PBEsol predicts that the In2O3 (0001) surface in P3121 (7.4 Å thick film) has an EA of 6.04 eV. Experimentally, In2O3 (Ia-3) has an electron affinity of 4.5 eV.

PBEsol gives the LiCuClBr (11-20) surface in P3m1 (5.8 Å thick film) an EA of 2.84 eV.

PBEsol predicts that the cubic SnO2 (0 0 1) surface in Pa-3 (5.1 Å thick film) has an EA of 6.15 eV. When SnO2 (P42/mnm) is measured, the electron affinity is 4.8 eV.

LDA gives the zinc-blende CdS (1 1 0) surface (8.4 Å thick film) an EA of 4.76 eV. When CdS (P63mc) is measured, the electron affinity is 4.66 eV (photoemission ionisation energy minus band gap).

LDA gives the theta-Al2O3 (1 0 0) surface in C2/m (11.6 Å thick film) an EA of 3.11 eV. In experiments on Al2O3 (amorphous), the electron affinity is 3 eV.

RPBE gives a (001) film of HfZrO4 (about 8 Å thick ({101} on the underlying tetragonal axes), with Se for the outermost O) an EA of 4.74 eV.

LAK predicts that the ScTaO4 (1 0 0) surface in I-4m2 (3.9 Å thick film) has an EA of 2.84 eV.

r2SCAN predicts that a (0001) surface slab of SiO2 (~7 Å thick, outermost O replaced by Se) has an EA of 3.95 eV.

PBE gives Ti_{Hf} in a sheet of HfSe2 (1 out of 12) an EA of 5.07 eV.

PBEsol predicts that the C (1 1 0) surface in Fd-3m (8.8-Å-thick slab passivated with hydrogen) has an EA of 0.99 eV.

HSE06 predicts that the ordered Hg0.5Zn0.5Se (11-20) surface in P3m1 (8.3 Å thick film) has an EA of 4.14 eV.

PBE gives the CaMg2Sb2 (0001) surface in P-3m1 (14.9 Å thick film) an EA of 2.36 eV.

SCAN predicts that the Pb3Sn2Se2Te3 (0 1 0) surface in Imm2 (12.5 Å thick film) has an EA of 3.53 eV.

PW91 predicts that the KAlF4 (1 0 0) surface in I-4m2 (18.3 Å thick film) has an EA of 2.73 eV.

PBE predicts that the orthorhombic AgAlO2 (0 1 0) surface (3.4 Å thick film) has an EA of 4.46 eV.

LAK predicts that the GeSi2N4 (0 1 0) surface in P21/m (7.4 Å thick film) has an EA of 4.58 eV.

PBEsol predicts that the (100) surface of Mg3Zn2O5 in C2/m (13.0 Å film) has an EA of 3.97 eV.

WC predicts that the KBiS2 (11-20) surface in R-3m (4.2 Å thick film) has an EA of 2.20 eV.

PBEsol predicts that the Si2N2O (0 1 0) surface in Cmc21 (8.3 Å thick film) has an EA of 3.62 eV.

PBE gives the (100) surface of Sn2SSe in Pmn21 (8.2 Å film) an EA of 4.12 eV.

PBE+D3(BJ) gives the ordered Cd0.5Zn0.5O (11-20) surface in R3m (6.9 Å thick film) an EA of 4.81 eV.

BLYP predicts that the tetragonal ZrO2 (1 0 0) surface (3.6 Å thick film) has an EA of 2.51 eV. Measurements on ZrO2 (phase not stated) find an electron affinity of 2.07 eV.

PBEsol predicts that the ordered Cs0.5Rb0.5O (1 0 0) surface in Imm2 (6.3 Å thick film) has an EA of 1.29 eV.

HSE03 predicts that the (100) surface of In3NAs2 in Imm2 (6.0 Å film) has an EA of 4.20 eV.